First-principles data

r2SCAN predicts that the (213̄0) facet of Nb₅Ge₃B (No. 193) has a work function Φ of 4.50 eV.
r2SCAN gives the (101̄2) facet of NaK₂Cl₃ (No. 164) a valence band maximum below the vacuum level of 6.57 eV.
r2SCAN gives the (100) surface of WAl6Ge (Pm-3) a r2SCAN molecular adsorption energy of N₂ of -0.15 eV.
r2SCAN gives GdCuAl4 (Cmcm) a formation energy from the elements of -0.40 eV per atom.
r2SCAN+rVV10 predicts that TlBiF4 (P21/m) has a G-modulus of 20 GPa and a Young's modulus (Y) of 53 GPa.
r2SCAN+U gives the (022̄1) facet of CrFe₃Zn₂O₈ (No. 166) a surface energy of 1.64 J/m².
r2SCAN gives a dilute Zr solute in Ti3GaC (Cmcm) a zirconium heat of solution of -0.15 eV, an E_sol(Zr) at the solubility limit of 0.27 eV and a Zr-induced volume change per dopant atom of 6.0 Å3.
r2SCAN predicts that the (105) facet of TiHf₂N (No. 71) has a surface energy of 2.14 J/m².
HSE06 predicts that La₂SiO₅ (lanthanum oxyorthosilicate) (No. 14) has a formation energy from the elements of -3.46 eV per atom.
PET-MAD, on structures that it relaxed and DFT didn't predicts that the (101̄4) facet of NbHfC₂ (No. 166) (remark: on (10−14), next to C and Hf) has a MLIP activation barrier E_a for H₂ dissociation from the gas phase at MLIP-optimized geometries of 0.62 eV, a MLIP transition-state energy for H₂ dissociation on MLIP-relaxed structures of 0.62 eV and a H₂ dissociation final-state energy E_FS (adjacent fragments, ML potential energies and geometries) of 0.39 eV.
r2SCAN+rVV10 gives Ta₄MnC₂S₄ (No. 10) a K_0 of 127 GPa.
r2SCAN predicts that Ir2GaB (Cmcm) has an E_form of the lowest-energy stoichiometric antisite pair of 1.44 eV.
the study of doping limits (r2SCAN, against HSE06's band edges) gives antiperovskite Ca₃SbN an E_F − E_V at the p-type doping limit of -0.33 eV and an n-type doping limit below the conduction band minimum of -1.002 eV.
HSEsol gives AlIn₂₀Bi₁₁Se₄₈ (No. 22) a calculated E_g^dir of 1.58 eV, a calculated band gap in the presence of spin-orbit coupling of 1.27 eV, a crystal density of 6.24 g/cm³ and an energy above the convex hull of competing phases of 100 meV/atom.
r2SCAN predicts that Fe3Co (P63/mmc) has a calculated band gap of 0.00 eV.
r2SCAN predicts that Ag₂SiSe₃ (No. 36) has a r2SCAN high-frequency relative permittivity of 7.51.
HSE06, as a correction to r2SCAN+rVV10 predicts that the (001) facet of GaHg₂AgTe₄ (No. 121) has a HSE06-calculated ionization energy (IE) of 5.06 eV and a HSE06 electron affinity of the most stable surface of 4.33 eV.
r2SCAN, at 300 K with vibrations predicts that CoMn (No. 221) has a phonon-corrected volume V at 300 K from the r2SCAN meta-GGA of 11.58 Å3/atom.
r2SCAN predicts that chalcopyrite lithium indium telluride has a crystal density of 4.63 g/cm³, an energy above the convex hull of competing phases of -41 meV/atom and a cohesion energy of 2.91 eV per atom. Measurements on LiInTe2 (I-42d) find a density of 4.87 g/cm³ (tetragonal).
revTPSS predicts that beta′-ZnAg has a volume of 15.1 Å3/atom. In experiments on ZnAg (Pm-3m), the volume is 15.72 Å³/atom (diffraction).
r2SCAN+rVV10 predicts that ordered Cd₀.₅Zn₀.₅Se (No. 115) has a volume of 25.3 Å3/atom.
r2SCAN predicts that CrBaN₂ (No. 129) (remark: the magnetic order is undecided) has a largest atom-resolved magnetic moment of 1.64 μB, a volume magnetization μ_0M of 0.39 T, a magnitude of the spin polarisation of the Fermi-level density of states of 100 % and a min(E_non-FM) − E_FM of -0.2 meV per magnetic atom.
r2SCAN gives Zr12Sn3RuO32 (R3m) a total magnetic moment per atom of 0.00 μ_B/atom.
DD-r2SCANH with spin-orbit coupling predicts that Mg2HgCdS4 (I-42m) has a calculated band gap of 3.22 eV.
r2SCAN gives Pd₂Mg (No. 227) a formation energy from the elements of -0.40 eV per atom.
the study of doping limits (r2SCAN+rVV10, against HSE06's band edges) gives InSiAs (Imm2) an n-type doping limit below the conduction band minimum of 0.06 eV.
a fit to the RPA's screening (on r2SCAN's bands) gives ordered Mg₀.₄Cd₀.₆Se (No. 119) a range-separation parameter μ of 1.15 Å⁻¹.
RPBE predicts that the (110) surface of MgTiPt2 (Fm-3m) (remark: on (110), C next to Ti, H to Pt) has a RPBE dissociative adsorption energy of CH₄ (adjacent fragments) of 0.59 eV.
r2SCAN+rVV10 gives VPt8 (I4/mmm) a volume of 14.8 Å3/atom.
r2SCAN gives Sn₂Hf (No. 180) a total magnetic moment per atom of 0.00 μ_B/atom.
r2SCAN predicts that HfTiO4 (P-1) (temperature: 300, carriers: electrons, doping: 19) has an electron drift mobility along the second-best axis at T = 300 K from AMSET of 3 cm²/(V s), a relative contribution of polar optical phonons to electron scattering in the pure crystal at 300 K of 88 %, a polar optical phonon scattering rate of electrons in the pure crystal at 300 K of 86.8 per ps, a μ_e (n = 10¹⁹ cm⁻³, 300 K, AMSET) of 2 cm²/(V s), an electrical conductivity at an electron concentration of 10¹⁹ cm⁻³ and 300 K (AMSET) of 4 S/cm and a maximum n-type power factor along the best axis at 300 K (AMSET) of 15.0 μW/(cm K²).
PBEsol predicts that Sc5Ge2Te2 (Cmce) has a G-modulus of 48 GPa and a Young's modulus (Y) of 121 GPa.